Computed values

- trigonal CdBiSb in P3m1: MS-PBEl theoretical band gap 0.0 eV
- cubic LaYCu₂ in Fm3̄m, (110) surface, 12.4 Å film: HSE06 theoretical band gap 0.0 eV
- MgMo4Ir5 in P4/mmm: HSE03 theoretical band gap 0.0 eV
- monoclinic Cr₂Pd₃Pt₅ in Pm: PBEsol+DMFT (remark: not the ground state) theoretical band gap 0.0 eV
- beta-zinc molybdate, (001) surface, 9.7 Å film: r2SCAN theoretical band gap 3.1 eV [experiment: bulk ZnMoO4 (P2/c): band gap = 3.17 eV (powder, diffuse reflectance)]
- tetragonal Ti₅Au₂Al in I4/mmm: HSEsol theoretical band gap 0.0 eV
- monoclinic Nb₁₀Mo in C2/m: HSE06 theoretical band gap 0.0 eV
- tetragonal CaZrNb₂O₈ in I4̄m2: GW (G0W0 from HSE06) theoretical band gap 5.4 eV
- Mg3La4Sc in P4/mmm, (110) surface, 13.7 Å film: HSE12s theoretical band gap 0.0 eV
- tetragonal Ni₄CuAl₃ in P4/mmm, (110) surface, 8.1 Å film: HSE06 theoretical band gap 0.0 eV
- hexagonal Zr₂Co₃Al in P6₃/mmc, (101̄0) surface, 13.1 Å film: r²SCAN+rVV10 theoretical band gap 0.0 eV
- orthorhombic CoGeTe in Pbca, (001) surface, 16.5 Å film: HISS+SOC theoretical band gap 1.1 eV [experiment: bulk CoGeTe (orthorhombic, Pbca): band gap = 0.6 eV (approximate)]
- orthorhombic BaVNiAsP in C222₁: optB88-vdW theoretical band gap 0.0 eV
- tetragonal Co₂NiB in I4̄: HSE06 theoretical band gap 0.0 eV
- Y4ZnC2Bi in P-6m2, (11-20) surface, 5.4 Å film: HSE06 theoretical band gap 0.0 eV
- tetragonal K₂HgSnSe₄ in I4̄2m, (001) surface, 10.4 Å film: HSE06 theoretical band gap 0.6 eV [experiment: bulk K2HgSnSe4 (tetragonal): band gap = 2.01 eV]
- trigonal TeP₂O₆ClF in P3: rev-vdW-DF2 theoretical band gap 3.7 eV
- tetragonal Ag₄Zn₅Al in P4/mmm, (110) surface, 7.9 Å film: HSE06 theoretical band gap 0.0 eV
- orthorhombic SrCa₃Ge₂ in Pmc2₁: HSE06 theoretical band gap 0.8 eV
- monoclinic NbV₃N₅ in Cm: AM05 theoretical band gap 0.0 eV
- monoclinic CuHg₂GaTe₂S₂ in C2: HSE06 theoretical band gap 0.8 eV
- trigonal RuIr₂Si₂ in P3̄m1: WC theoretical band gap 0.0 eV
- Cs2PbGe2Te4 in C2/m: r²SCAN-L theoretical band gap 0.7 eV
- cubic copper germanide in Pm3̄m, (311) surface, 6.6 Å film: r2SCAN theoretical band gap 0.0 eV